Within PBE, CoNi3Al4 (R-3m) (+3% biaxial strain in the (0001) plane) is found to have an average volume per atom of 12.6 Å^3/atom.
Within r²SCAN, BaTlVO₄ (Pnma) is found to have a net spin moment of 0.00 μB per atom.
PbSnCTe (R3m) was studied in rev-vdW-DF2, where its DOS near E_F (about ±0.2 eV) equals 0.330 states/eV per atom.
Within r²SCAN, Li₂ZrTeO₆ (R3) is found to have a lattice constant a of 5.161 Å, a c-axis lattice parameter of 13.89 Å, a density ρ of 5.110 g/cm³ and a ⟨d_NN⟩ of 1.947 Å. Experiment gives Li2ZrTeO6 (R3) a = 5.172, c = 13.847 Å (powder XRD).
Within PET-OMat-S (machine-learned potential), AgNiCu₂Al₄ (Pmmm) is found to have an average volume per atom of 13.8 Å^3/atom.
Within PBEsol, Hf₂Sn₂S₇Te (Cm) (P = 6 GPa) is found to have an average volume per atom of 21.1 Å^3/atom.
Within PBE0, chalcopyrite CuGaTe₂ (I4̄2d) ((001) biaxial strain, ε = -1.6%) is found to have a calculated lowest direct band-gap energy E_dir of 1.745 eV. In experiments on CuGaTe2 (I-42d), the band gap is 1.24 eV (300 K, p-type).
α-MoB₂ was studied in PBEsol, where its DOS near E_F (about ±0.2 eV) equals 0.482 states/eV per atom and its average band velocity magnitude at E_F equals 6.590 10⁵ m/s.
Within TPSS, rhombohedral BiFeO3 (R3c) (+1.5% biaxial strain in the (0001) plane) is found to have an average electron effective mass of 5.13 m₀.
BN (P-6m2) (started as P-6m2) was studied in r2SCAN+rVV10, where its VRH shear modulus G equals 101.8 GPa, its Young's modulus E in the Hill approximation equals 248.7 GPa, its elastic modulus C11 equals 933.6 GPa, its elastic modulus C12 equals 208.6 GPa and its elastic modulus C13 equals -1.16 GPa. As measured, BN (cubic, F-43m) has a shear modulus of 405 GPa (polycrystal, 298 K). As measured, BN (hexagonal, P63/mmc) has a Young's modulus of 33.78 GPa (ceramic, 298 K, hot-pressed, perpendicular to pressing).
Within PET-MAD-S 1.6 (machine-learned potential), CuO (P4₂/mmc) (-1% uniaxial deformation along [110]) is found to have an E_strained − E_unstrained of -0.006 meV per atom and a uniaxial tensile stress (negative in compression) of -0.020 GPa.
Within PBEsol, half-Heusler TaFeSb ((001) biaxial strain, ε = +0.5%) is found to have a static dielectric constant of 36.0.
Within r²SCAN, Pb₃HfTi₂O₉ (Cm) is found to have a polycrystalline transverse sound velocity of 2.248 km s⁻¹ and a Debye characteristic temperature from elastic data of 316.0 K.
Within PBE, Fe₂PBr (R3̄m) (P = 6 GPa) is found to have a net spin moment of 0.50 μB per atom.
Within HSE06@PBE, MgY2O4 (I4/mmm) (at 8 GPa) is found to have a calculated lowest direct band-gap energy E_dir of 4.940 eV.
pyrophanite (MnTiO3) (R-3) (+2% uniaxial strain along [0001]) was studied in PBE+U, where its max. atomic spin moment m_s equals 4.463 Bohr magnetons. In the lab, unstrained MnTiO3 (R-3) shows an ordered moment of 4.6 μB (for Mn, neutron diffraction).